Computed values

rhombohedral Li1 Na1 P1 Rb1 (R3m) | DFT (PBEsol) | mean atomic volume: 27.9 Å³ per atom
rhombohedral La2 Ni1 Si1 (R3m) | DFT (PBEsol) | mean atomic volume: 21.4 Å³ per atom
monoclinic Nb1 Pt2 Se8 Sn1 (P2/m) | r²SCAN+rVV10 | mean atomic volume: 23.3 Å³ per atom
tetragonal Sn2 Ti1 (I4/mcm) | DFT (PBEsol) | mean atomic volume: 21.6 Å³ per atom
orthorhombic B2 Cd1 O4 (Cccm), uniaxial [100] strain of -0.8% | PET-OMat-S (machine-learned potential) | mean atomic volume: 9.8 Å³ per atom
monoclinic Ga1 Nb5 (P2/m), uniaxial [100] strain of -1.5% | r²SCAN+D3(BJ) | mean atomic volume: 17.1 Å³ per atom
orthorhombic La1 O4 Ta1 (Cmc2₁) | HSE06 hybrid DFT | mean atomic volume: 13.7 Å³ per atom [measured: volume = 13.70 Å³/atom (diffraction)]
cubic Ag1 Au1 In1 Zn1 (F4̄3m) | r²SCAN+SOC | mean atomic volume: 17.6 Å³ per atom
rhombohedral Al1 Lu1 O3 (R3c) | PET-OMat-S (machine-learned potential) | mean atomic volume: 10.3 Å³ per atom
B20 RuGe (P2₁3), uniaxial [001] strain of -1% | SOGGA | mean atomic volume: 13.9 Å³ per atom
orthorhombic Ba2 Ge1 Zn1 (Amm2) | MS2 | mean atomic volume: 33.8 Å³ per atom
orthorhombic Al1 B4 N5 (Imm2) | OFR2 | mean atomic volume: 6.8 Å³ per atom